Simulation summary

With PET-OMAD-S (machine-learned potential), we obtain for GaIn2BN4 (Cm) (pressure: 4 GPa) a V/N of 11.6 A^3/atom.

Calculations on HfZr4N5 (R-3m) (+3% uniaxial strain along [0001]) with optB88-vdW yield a V/N of 12.3 A^3/atom.

Calculations on ordered Ti0.5Zr0.5C (P4/mmm) with MACE-MPA-0 (machine-learned potential) yield an elastic constant C44 of 165.7 GPa, a Poisson's ratio (Voigt–Reuss–Hill average) of 0.206, a longitudinal sound velocity vl (polycrystalline) of 9.055 km s⁻¹, a S-wave velocity of the polycrystalline material of 5.510 km s⁻¹ and a ΘD (elastic) of 793.3 K.

Calculations on a sheet of Sb4Se3Te3 with LAK yield an electron band mass of 0.15 m0.

With DFT (PBE), we obtain for CuGe3SSe3 (R3m) a V/N of 20.5 A^3/atom.

Calculations on VZrS2Se2 (P-3m1) with PBE+D3(BJ) yield a N(E) within ~0.2 eV of EF of 0.422 states/eV per atom, a spin polarization P close to the Fermi level of 63.22 % and a largest on-site spin moment of 1.192 μB.

With LDA (VWN), we obtain for ordered WGe0.5Si1.5 (Amm2) (remark: doubtful) a N(E) within ~0.2 eV of EF of 0.119 states/eV per atom.

Calculations on In4Al4P4Sb3As (R3m) (+0.5% (0001) biaxial strain) with DFT (PBE) (remark: without LO-TO splitting) yield a maximum zone-center phonon frequency (no LO-TO splitting) of 404 cm^-1.

Calculations on huanzalaite (MgWO4) (+0.8% (100) biaxial strain) with AM05 yield a strain energy Es of 1.047 meV per atom and a half-trace of the in-plane stress tensor (compression negative) of 1.863 GPa.

Calculations on ZnIn2Se4 (Aem2) with DFT (PBEsol) yield a unit cell dimension a of 8.035 Å, a lattice parameter b of 8.042 Å, a c-axis lattice parameter of 11.48 Å, a mass density of 5.471 g/cm³, an average nearest-neighbor distance ⟨dNN⟩ of 2.519 Å and a minimum first-shell coordination distance d_min of Se of 2.445 Å. Measurements on ZnIn2Se4 (defect chalcopyrite, I-4) find a density of 5.44 g/cm³.

Calculations on SrMgSe2 (R-3m) (-1.5% (0001) biaxial strain) with DFT (PBE) yield a strain energy Es of 3.541 meV per atom and a half-trace of the in-plane stress tensor (compression negative) of -1.486 GPa.

With DFT (PBE), we obtain for CsTlIBr (P4/mmm) a V/N of 49.5 A^3/atom.

With WC, we obtain for L10 NiFe (pressure: 9 GPa) a theoretical VBM–CBM gap of 0.00 eV.

Calculations on SrOs4Sb12 (Im-3) with PET-OMAD-S (machine-learned potential) yield a G_Hill of 42.87 GPa, a Young's modulus E in the Hill approximation of 111.4 GPa, an elastic constant C11 of 173.1 GPa, an elastic constant C12 of 52.06 GPa, an elastic constant C44 of 33.94 GPa and a Poisson's ratio (Voigt–Reuss–Hill average) of 0.299.

With GFN1-xTB (tight binding), we obtain for 4H-SiC (P63mc) (+2% biaxial strain in the (11-20) plane) a strain energy Es of 12.48 meV per atom and a half-trace of the in-plane stress tensor (compression negative) of 8.659 GPa.

Calculations on La2ZnTiO6 (R-3) with r2SCAN meta-GGA yield a theoretical min. direct gap of 3.499 eV. As measured, La2ZnTiO6 (P21/c) has a band gap of 3.9 eV (powder, diffuse reflectance).

Calculations on AlBP2 (P3m1) (+2% (0001) biaxial strain) with DFT-LDA yield an electron band mass of 0.41 m0.

With GFN1-xTB (tight binding), we obtain for zinc-blende AlP (F-43m) (+0.8% (111) biaxial strain) a strain energy Es of 1.197 meV per atom and a half-trace of the in-plane stress tensor (compression negative) of 1.094 GPa.

Calculations on Zn4GeSi3As8 (P-4) with HSE06@PBE yield a theoretical min. direct gap of 1.651 eV.

With PET-OMat-S (machine-learned potential), we obtain for Zr2NbGe6 (C222) a formation enthalpy of -0.48 eV atom⁻¹.

Calculations on Ti2Sn2S5Te3 (Pm) (+2.4% biaxial strain in the (001) plane) with PBE+D3(BJ) yield a V/N of 24.3 A^3/atom.

With PET-OMAD-S (machine-learned potential), we obtain for TaWGe4 (Cmmm) a lowest zone-center optical phonon frequency (negative if imaginary) of 117.4 cm^-1.

Calculations on a sheet of Bi2S3 (-2% biaxial strain in its plane) with r2SCAN meta-GGA yield a lowest zone-center optical phonon frequency (negative if imaginary) of 32.99 cm^-1.

With SevenNet-l3i5+D3(BJ) (machine-learned potential), we obtain for SrCaSn2O6 (P4/mmm) a V/N of 13.4 A^3/atom.